Calculated properties

Measurements on unstrained NaBr (Fm-3m) find a band gap of 7.1 eV. rock-salt NaBr (space group Fm-3m) (-1% uniaxial strain along [001]) was studied in HSE06@PBE, where its computed minimum direct band gap equals 5.329 eV.

Within PBEsol, orthorhombic MgZnSSe (space group Pmm2) is found to have an incompressibility of 62 GPa.

Within PBE+D3(BJ), trigonal GeSSe (space group P3m1) (-1.5% uniaxial strain parallel to [0001]) is found to have a mean atomic volume of 20.6 Å³/atom.

Within PBEsol, orthorhombic MoWC (space group Pmn21) is found to have a speed of sound (longitudinal, polycrystalline) of 6.555 km/s, a polycrystalline shear wave velocity of 3.633 km/s and a Debye temperature from elastic constants of 523.0 K.

Within PET-OMAD-S (machine-learned potential), hexagonal HfWRuC (space group P-6m2) is found to have a softest optical mode frequency at q = 0 (negative if unstable) of 38.17 cm⁻¹.

Sr2ZnN2 (space group I4/mmm) was studied in WC, where its computed band-gap energy equals 0.80 eV.

Within PBEsol, rhombohedral SnSi3 (space group R3m) (remark: doubtful: the gap is so narrow that the bands may be crossed or inverted) is found to have a computed band-gap energy of 0.06 eV.

Experiment gives Pt (Fm-3m) at ambient pressure a shear modulus of 60.4 GPa (polycrystal), a Young's modulus of 170 GPa (polycrystal, wire) and a C12 of 254 GPa (extrapolated to 0 K). Experiment gives Pt (cubic, Fm-3m) at ambient pressure a C11 of 346.7 GPa (single crystal). Within PBEsol, cubic Pt (platinum) (space group Fm-3m) (at 5 gigapascals) is found to have a density of electronic states g(E) within roughly 0.2 eV on either side of the Fermi level of 1.743 states/eV per atom, a Fermi velocity averaged over the Fermi surface of 4.410 10⁵ m/s, an arithmetic mean of the Voigt and Reuss shear moduli of 74.41 GPa, a Young's modulus (Voigt–Reuss–Hill average) of 207.0 GPa, an elastic stiffness coefficient c11 of 392.0 GPa and an elastic stiffness coefficient c12 of 279.1 GPa.